First-principles data

PBE predicts that Ruddlesden–Popper K2La2Ti3O10 has a volume of 13.5 Å³/atom.
PBE+D3(BJ) gives Hf2S2SeTe (space group P3m1) (+2.4% equibiaxial strain in (0001)) (remark: doubtful) a DOS within ~0.2 eV of EF of 0.273 states/eV per atom.
PBEsol gives Y3CdAlS7 (space group P63) (+1.5% biaxial strain in the (0001) plane, other dimensions held) (remark: doubtful) a hole eff. mass (directional harmonic avg.) of 0.831 m_e.
HSE06@PBE gives SnSi2O6 (space group C2) (+2.4% equibiaxial strain in (100)) a computed energy gap of 5.21 eV.
PW91 predicts that a sheet of Ca2FeO3Cl (-1% biaxial strain in its plane) has a magnetization M of 0.60 μB per atom.
HSE06@PBE gives Zr2HfGeSi2N8 (space group Cm) a computed energy gap of 1.47 eV.
In experiments on BN (P63mc), the formation enthalpy is -263.2 kJ/mol (powder, 298.15 K, fluorine bomb calorimetry). rev-vdW-DF2 predicts that w-BN has a ΔEf of -1.35 eV atom⁻¹.
PBE+D3(BJ) gives RbGeBrI2 (space group Cm) (+1.2% [001] uniaxial strain) a computed energy gap of 0.79 eV.
PBEsol gives Ti5NbN6 (space group C2/m) an a of 9.936 angstrom, a lattice constant b of 2.995 angstrom, a lattice parameter c of 8.468 angstrom, a mass per unit volume of 6.062 g/cm^3, a mean nearest-neighbour distance of 2.095 angstrom and a β (conventional cell) of 115.2 °.
SevenNet-0 (machine-learned potential) predicts that CoNiSi4 (space group P4/mmm) (-4.5% equibiaxial strain in (001)) has a volume of 12.9 Å³/atom.
SevenNet-0 (machine-learned potential) predicts that Li2TaSe2 (space group P-4m2) has a ΔEf of -0.50 eV atom⁻¹.
Experimentally, unstrained LiLa2RuO6 (P21/c) has an ordered moment of 2.2 μB (powder, for Ru, neutron diffraction). PBE+rVV10L gives double perovskite LiLa2RuO6 (-1.5% equibiaxial strain in (010)) a highest spin moment of any atom of 1.901 μB.
LDA (VWN) predicts that TaNbO5 (space group Pm) has a computed lowest direct band-gap energy E_dir of 2.386 eV.
r2SCAN predicts that Al2PAs (space group P-4m2) has a volume of 21.7 Å³/atom.
PBE+D3(BJ) predicts that WV2ReS8 (space group P-6m2) (+3% shear, axes [1-100] and [0001]) has a DOS within ~0.4 eV of EF of 0.501 states/eV per atom, a spin polarization around the Fermi energy of -5.98 %, a highest spin moment of any atom of 0.467 μB, an E_strain of 0.921 meV per atom and a shear stress of 0.566 GPa.
In the lab, unstrained SiO2 (P42/mnm) shows an optical gap of 8.75 eV (single crystal, 290 K, optical absorption threshold). PBE gives alpha-quartz SiO2 (under biaxial strain of +1% in the (0001) plane, other dimensions fixed) a computed lowest direct band-gap energy E_dir of 6.113 eV.
PBEsol predicts that Ga2AlAs3 (space group Imm2) (+3% equibiaxial strain in (001)) has an a of 4.149 angstrom, a lattice constant b of 12.43 angstrom, a lattice parameter c of 5.511 angstrom, a mass per unit volume of 4.571 g/cm^3, a mean nearest-neighbour distance of 2.485 angstrom and a shortest Al–neighbor distance in the first coordination shell of 2.482 angstrom.
PBE gives a sheet of BiSbSe3 an ionization potential of 5.63 eV.
SevenNet-l3i5 (machine-learned potential) predicts that Li4ClI3 (space group Cm) (P = 0.5 GPa) has a volume of 29.2 Å³/atom.
PBE predicts that Cs2SnGeI6 (space group P4/mmm) (P = 1.5 GPa) has an a of 6.012 angstrom, a lattice parameter c of 11.98 angstrom, a mass per unit volume of 4.674 g/cm^3, a mean nearest-neighbour distance of 3.211 angstrom and a mean distance between the tin site and the 6 closest atoms of 3.028 angstrom.
PBE+D3 predicts that K2CdH2Br2 (space group P4/mmm) (remark: doubtful: it includes the strain energy of another functional's geometry) has a ΔEf of -0.89 eV atom⁻¹.
When unstrained MnTe2 (Pa-3) is measured, the volume is 27.89 Å³/atom (diffraction). PBE predicts that MnTe2 (space group Pa-3) (+3% biaxial strain in the (110) plane) has a volume of 25.5 Å³/atom.
PBE gives ScAlO3 (space group I4/mcm) (remark: without LO-TO splitting) a highest optical phonon frequency at Γ of 885 cm^-1.
PBE+D3(BJ) predicts that V2S3Se (space group P-6m2) has a mass per unit volume of 4.474 g/cm^3, a mean nearest-neighbour distance of 2.361 angstrom, an a of 3.172 angstrom, a lattice parameter c of 23.60 angstrom and a mean distance between the vanadium site and the 6 closest atoms of 2.374 angstrom.
PET-OMat-S (machine-learned potential) gives SnGe3S4 (space group C2/m) (-2% equibiaxial strain in (001)) a volume of 20.9 Å³/atom.
LDA gives PdNiGeSi (space group Pm) a DOS within ~0.2 eV of EF of 0.257 states/eV per atom.
PBE predicts that Ti2TaVSi4 (space group Pmmm) (-1.2% uniaxial strain along [100]) has a DOS within ~0.2 eV of EF of 0.574 states/eV per atom.
LDA gives cubic CsO4Cl a computed energy gap of 5.44 eV.
MACE-MPA-0 (machine-learned potential) predicts that Mn2CoNi (space group P4/mmm) has a lowest zone-centre optic mode frequency (negative when imaginary) of 177.3 cm^-1.
PBE gives Al6Ga2P7N (space group Cm) (+3% shear, axes [001] and [010]) a mean nearest-neighbour distance of 2.236 angstrom and a shortest Al–neighbor distance in the first coordination shell of 1.953 angstrom.
PBEsol predicts that GeBiSbSe4 (space group I-4m2) (P = 4 GPa) has a volumetric change of -5.957 %.
PBE gives TiGeO4 (space group Cmmm) (remark: without LO-TO splitting) a highest optical phonon frequency at Γ of 772 cm^-1.